First-principles data

compound	space group	case	method	atomic volume [Å³ per atom]	measured
AlB3N2P2	P3m1	-1.2% biaxial strain in the (0001) plane	PBE+D3(BJ)	10.4	-
PbNbAsO6	P312	-	DFT (r2SCAN)	13.7	-
hcp rhenium	-	-	EAM (force field)	14.7	volume = 14.71 Å³/atom (diffraction)
Th2BiN2	I4/mmm, #139	under 4 GPa pressure	DFT (r2SCAN)	22.3	Th2BiN2 (I4/mmm) at ambient pressure: volume = 22.62 Å³/atom (diffraction)
ordered Si0.5Ge0.5	P6_3/mmc, #194	-	DFT (LDA)	17.2	-
Ge2BiSbTe5	R3m, #160	+1.6% (0001) biaxial strain	rev-vdW-DF2	31.8	-
inverse perovskite Ti3AlN	-	-0.75% (001) biaxial strain	DFT (r2SCAN)	14.0	-
wurtzite indium antimonide	-	-	BLYP	39.1	InSb (F-43m): volume = 34.12 Å³/atom (diffraction)